Q: What does MACE-MPA-0 (machine-learned potential) give for BaSeO (space group No. 9) (remark: doubtful: it relaxed to a cell whose proportions differ from the given one's by over 8%)?
A: The frequency of the lowest Γ-point optical mode (negative values denote imaginary frequencies) is 62.34 cm^-1.

Task: estimate the PET-OMat-S (machine-learned potential) result for ordered Sn₀.₁₂₅Si₀.₃₇₅Ge₀.₅ (space group No. 25) (under biaxial strain of +1% in the (001) plane).
Answer: frequency of the lowest Γ-point optical mode (negative values denote imaginary frequencies) 59.85 cm^-1

Measurements on NaSbO3 (R-3) find a refractive index of 1.75 (powder, commercial grade, about 95% pure).
Task: estimate the GGA-PBEsol result for perovskite sodium metaantimonate (space group No. 62).
Answer: frequency of the lowest Γ-point optical mode (negative values denote imaginary frequencies) 102.6 cm^-1, mean electronic dielectric constant ε∞ 4.425 and isotropically averaged refractive index n(λ → ∞) 2.104

Task: estimate the GGA-PBE result for BaSrZr₂O₆ (space group No. 225).
Answer: frequency of the lowest Γ-point optical mode (negative values denote imaginary frequencies) -135.5 cm^-1

Task: estimate the SevenNet-l3i5 (machine-learned potential) result for Li2Nb2O3Te3 (space group R3).
Answer: frequency of the lowest Γ-point optical mode (negative values denote imaginary frequencies) -120.5 cm^-1

Task: estimate the PET-OMat-S (machine-learned potential) result for Cu2O (space group Pn-3m) (-1.5% uniaxial strain along [111]).
Answer: frequency of the lowest Γ-point optical mode (negative values denote imaginary frequencies) 30.63 cm^-1

Q: What does MACE-MPA-0+D3(BJ) (machine-learned potential) give for LaLuO3 (space group P3m1)?
A: The frequency of the lowest Γ-point optical mode (negative values denote imaginary frequencies) is 42.99 cm^-1.

Task: estimate the GGA-PBE result for B₂AlP₂As (space group No. 156).
Answer: frequency of the lowest Γ-point optical mode (negative values denote imaginary frequencies) 102.5 cm^-1

Measurements on unstrained TiO2 (rutile, P42/mnm) find an electronic permittivity of 7 and a refractive index of 2.6 (single crystal, at 1000 nm).
Q: What does GGA-PBEsol give for rutile titania (under biaxial strain of -2% in the (001) plane)?
A: The frequency of the lowest Γ-point optical mode (negative values denote imaginary frequencies) is 87.14 cm^-1, the mean electronic dielectric constant ε∞ is 8.051 and the isotropically averaged refractive index n(λ → ∞) is 2.837.

Task: estimate the RPBE result for an atomically thin sheet of tin(II) selenide.
Answer: frequency of the lowest Γ-point optical mode (negative values denote imaginary frequencies) 53.83 cm^-1

Q: What does GGA-PBE give for Sr₃CdF₈ (space group No. 221)?
A: The frequency of the lowest Γ-point optical mode (negative values denote imaginary frequencies) is -70.87 cm^-1, the mean electronic dielectric constant ε∞ is 2.357, the isotropically averaged refractive index n(λ → ∞) is 1.535 and the birefringence (ne − no) is 0.000.

Q: What does GGA-PBE give for LuYAl₂O₆ (space group No. 44) (cell parameters taken from LaYAl₂O₆)?
A: The frequency of the lowest Γ-point optical mode (negative values denote imaginary frequencies) is 43.36 cm^-1.

Q: What does GGA-PBE give for GeSi3 (space group R3m) (at 1 GPa)?
A: The frequency of the lowest Γ-point optical mode (negative values denote imaginary frequencies) is 92.47 cm^-1.

Q: What does GGA-PBEsol give for CoRuAl₂ (space group No. 123) (uniaxial [001] strain of -3%)?
A: The frequency of the lowest Γ-point optical mode (negative values denote imaginary frequencies) is 184.3 cm^-1.

Q: What does r²SCAN give for ThPb3 (space group Pm-3m)?
A: The frequency of the lowest Γ-point optical mode (negative values denote imaginary frequencies) is 67.67 cm^-1.

Q: What does LDA give for a sheet of WSeTe?
A: The frequency of the lowest Γ-point optical mode (negative values denote imaginary frequencies) is 142.1 cm^-1.

Measurements on GeO2 (P42/mnm) at ambient pressure find an electronic permittivity of 4.1 (in the basal plane). Measurements on GeO2 (hexagonal, P3121) at ambient pressure find a size of the birefringence of 0.04. Measurements on GeO2 (tetragonal, rutile, P42/mnm) at ambient pressure find a refractive index of 2.05.
Task: estimate the r²SCAN+D3(BJ)-ATM result for rutile germanium oxide (space group No. 136) (P = 10 GPa).
Answer: frequency of the lowest Γ-point optical mode (negative values denote imaginary frequencies) 145.6 cm^-1, mean electronic dielectric constant ε∞ 3.875, isotropically averaged refractive index n(λ → ∞) 1.969 and birefringence (ne − no) 0.081

Q: What does PET-OMAD-S+D3(BJ) (machine-learned potential) give for ZrRuN₂ (space group No. 166) (under biaxial strain of +2% in the (0001) plane)?
A: The frequency of the lowest Γ-point optical mode (negative values denote imaginary frequencies) is 138.3 cm^-1.

Task: estimate the PET-OMat-S (machine-learned potential) result for Ni2HgSe3 (space group P-3m1).
Answer: frequency of the lowest Γ-point optical mode (negative values denote imaginary frequencies) 49.89 cm^-1

Q: What does LDA give for nickel monosilicide (space group No. 59) (under biaxial strain of +2.4% in the (010) plane)?
A: The frequency of the lowest Γ-point optical mode (negative values denote imaginary frequencies) is 179.5 cm^-1.

Q: What does Tersoff (force field) give for ordered Si₀.₅Ge₀.₅ (space group No. 164) (+4.5% biaxial strain parallel to (0001), zero out-of-plane strain)?
A: The frequency of the lowest Γ-point optical mode (negative values denote imaginary frequencies) is 57.21 cm^-1.

Q: What does PET-OMat-S (machine-learned potential) give for In₂GaAs₃ (space group No. 119) (under biaxial strain of -1.6% in the (001) plane)?
A: The frequency of the lowest Γ-point optical mode (negative values denote imaginary frequencies) is 48.86 cm^-1.

Task: estimate the PET-OMat-S (machine-learned potential) result for ScV2CoH6 (space group Amm2).
Answer: frequency of the lowest Γ-point optical mode (negative values denote imaginary frequencies) -384.4 cm^-1

Task: estimate the PET-OMat-S (machine-learned potential) result for HfVO₄ (space group No. 7).
Answer: frequency of the lowest Γ-point optical mode (negative values denote imaginary frequencies) 121.3 cm^-1